Calculated properties

Ba2CuWO6 in I4/mmm was studied in PBE, where its electronic DOS in a window of about ±0.4 eV centered on the Fermi energy equals 0.222 states/eV per atom, its spin polarisation of the electronic states near the Fermi level equals -63.04 % and its highest spin moment of any atom equals 0.598 Bohr magnetons.
Within PBEsol, Al2PAs in R3m ((0001) plane strained biaxially by -1%) (remark: without LO-TO splitting) is found to have a highest phonon wavenumber at q = 0 (without LO–TO splitting) of 422 1/cm.
Ga3Al4As7 in R3m (ordered, space group R3m, 14% unlike pairs) was studied in GFN1-xTB (tight binding), where its cell volume per atom equals 22.6 Å^3/atom.
Within GFN1-xTB (tight binding), AlB3N2P2 in R3m is found to have a cell volume per atom of 10.5 Å^3/atom.
Within PET-MAD-S 1.6 (machine-learned potential), monoclinic WO3 in P21/c (+2% uniaxial strain along [010]) is found to have a cell volume per atom of 13.8 Å^3/atom. In the lab, unstrained WO3 (P21/c) shows a volume of 13.24 Å³/atom (diffraction).
Within PBE, Sc5InN6 in P2/m (uniaxial strain ∥ [010]: +2%) is found to have a calculated minimum vertical band gap of 0.513 eV.
Within PBE, Sc4InN5 in R-3m (+1.5% biaxial strain in the (10-10) plane) is found to have a hole effective mass mh* harmonically averaged over directions of 0.405 m₀, an energy difference ΔE with respect to the unstrained lattice of 6.534 meV atom⁻¹ and an average of the two in-plane principal stresses (tension taken as positive) of 5.949 GPa.
Within HSE06@PBE, LiAgCl2 in R-3m (uniaxial strain ∥ [1-100]: +0.8%) is found to have a calculated minimum vertical band gap of 4.580 eV.
Within PBEsol, SrBaTi2O6 in P4/mmm (keeping the SrBaHf2O6 lattice) is found to have a calculated minimum vertical band gap of 1.706 eV. Experimentally, SrBaTi2O6 (alloy, Pm-3m) has a smallest direct gap of 3.96 eV (film, optical transmittance).
MgZn2O3 in P3m1 was studied in rSCAN, where its cell volume per atom equals 11.8 Å^3/atom.
Within PBEsol, Ti4CN3 in Cmmm (-2% biaxial strain in the (001) plane) is found to have a calculated energy band gap of 0.00 eV.
GdGaAl2O6 in Cm was studied in HSE06+D3(BJ), where its net spin moment equals 0.70 Bohr magnetons per atom.